First-principles data

SiC7 (No. 215) by HSE03 => calculated energy band gap 3.53 eV
Mg4SSeTe2 (No. 6) by PET-OMat-S+D3(BJ) (machine-learned potential) => K_0 43 GPa
ordered AlP0.2As0.8 (No. 160) by DFT (PBE) => hole effective mass (harmonic mean over directions) 0.260 m_0
hcp Al (P63/mmc), -1% biaxial strain in the (0001) plane by DFT (PBE) => lowest Γ-point phonon frequency excluding acoustic modes (imaginary reported as negative) 130.7 cm⁻¹
ordered Ga0.75Al0.25N (No. 6) by DFT (PBE) => calculated minimum direct band gap 2.533 eV [experiment: Ga0.75Al0.25N (alloy, P63mc): band gap 3.95 eV (film, 106 nm, 300 K, spectroscopic ellipsometry)]
MnCo7 (No. 123), biaxial ε_∥ = -2.4%, (001) plane by DFT (PBEsol) => lattice parameter a 3.385 Å, c-axis lattice parameter 7.096 Å, mass density 9.549 g/cm³, ⟨d_NN⟩ 2.393 Å, shortest Co–neighbor distance in the first coordination shell 2.393 Å, maximum distance from Co to its first-shell neighbors 2.457 Å
GeSSe, freestanding sheet, under an in-plane biaxial strain of -1.5% by PW91 (remark: doubtful) => ionisation energy 5.90 eV
geikielite (MgTiO3) (No. 148) by DFT (PBEsol) (remark: doubtful: the k-points may have missed a band edge, or a crossing of bands) => electron effective mass m* 3.62 m_0
Sc2Ga3Al3N8 (No. 6) by DFT (PBEsol) => V/N 11.7 Å³/atom
NiGaZn2 (P4/mmm) by DFT (PBE) => V/N 14.4 Å³/atom
Mo3NbS8 (No. 187) by rev-vdW-DF2 (remark: doubtful) => N(E) within ~0.4 eV of E_F 0.188 states/eV per atom
NdCrO3 (Pm-3m) by DFT (PBEsol) => largest on-site spin moment 3.005 μB [experiment: NdCrO3 (Pnma): ordered moment 2.55 μB (for Cr, 4.2 K)]
SiCO4 (No. 20), P = 10 GPa by DFT (PBE) => V/N 9.2 Å³/atom
Hf8C5 (No. 166) by AM05 => N(E) within ~0.4 eV of E_F 0.398 states/eV per atom
ZrSi2CGe2 (No. 156) by PET-MAD-S 1.6 (machine-learned potential) => V/N 16.7 Å³/atom
Ba2SnTiO6 (No. 123) by DFT (PBEsol) => calculated energy band gap 1.87 eV
Ga2AlSb3 (No. 12) by DFT (PBEsol) => V/N 22.6 Å³/atom
ordered InP0.25As0.75 (No. 25) by PET-OMat-S (machine-learned potential) => formation energy -0.23 eV per atom
W2CuAl5 (No. 123) by r2SCAN meta-GGA => lattice parameter a 3.760 Å, c-axis lattice parameter 8.179 Å, mass density 8.130 g/cm³, ⟨d_NN⟩ 2.659 Å, shortest Cu–neighbor distance in the first coordination shell 2.659 Å, maximum distance from Cu to its first-shell neighbors 2.713 Å
ordered MoS0.75Se1.25 (No. 6), -1% axial strain in the [100] direction by HSE06@PBE => calculated energy band gap 1.20 eV
Ge5Si3 (P3m1), +1.5% biaxial strain in the (0001) plane, other dimensions held by GFN1-xTB (tight binding) => lowest Γ-point phonon frequency excluding acoustic modes (imaginary reported as negative) 48.67 cm⁻¹
Pb2ZrTiO6 (No. 99) by DFT (PBE) => static relative permittivity 154.0 [experiment: PbZr0.5Ti0.5O3 (tetragonal perovskite, mainly c-axis oriented, slight rhombohedral content, P4mm): static permittivity 250 (film, along c, 300 K, LCR meter)]
h-ScN (No. 194) by WC => calculated minimum direct band gap 1.099 eV [experiment: ScN (rock-salt, Fm-3m): smallest direct gap 2.1 eV]
NbPBr (No. 187), biaxial ε_∥ = -0.75%, (0001) plane by PBE+D3(BJ) (remark: doubtful) => N(E) within ~0.2 eV of E_F 0.389 states/eV per atom
Al5InGa2Sb2As6 (No. 6) by PBE+rVV10L => hole effective mass (harmonic mean over directions) 0.291 m_0
MgCdInGa3O8 (No. 160) by DFT-LDA (remark: doubtful: it includes the strain energy of another functional's geometry) => formation energy -2.04 eV per atom
CsNaPb2Br6 (P4/mmm) by DFT (PBEsol) => formation energy -1.24 eV per atom
ordered Cd0.25Zn0.75Te (No. 156), biaxial ε_∥ = +1.2%, (0001) plane by DFT (PBEsol) (remark: doubtful) => static relative permittivity 11.7
LuB4 (No. 127) by DFT-LDA => N(E) within ~0.4 eV of E_F 0.102 states/eV per atom
SbO2 (No. 225) by DFT (PBEsol) => V/N 12.1 Å³/atom [experiment: SbO2 (Pna21): volume 12.83 Å³/atom (diffraction)]
IrSi (No. 216), P = 12 GPa by PBE+SOC => V/N 17.8 Å³/atom [experiment: IrSi (Pnma) at ambient pressure: volume 13.99 Å³/atom (diffraction)]
Sc6CdB2Sb (No. 123) by DFT (PBEsol) => N(E) within ~0.2 eV of E_F 0.749 states/eV per atom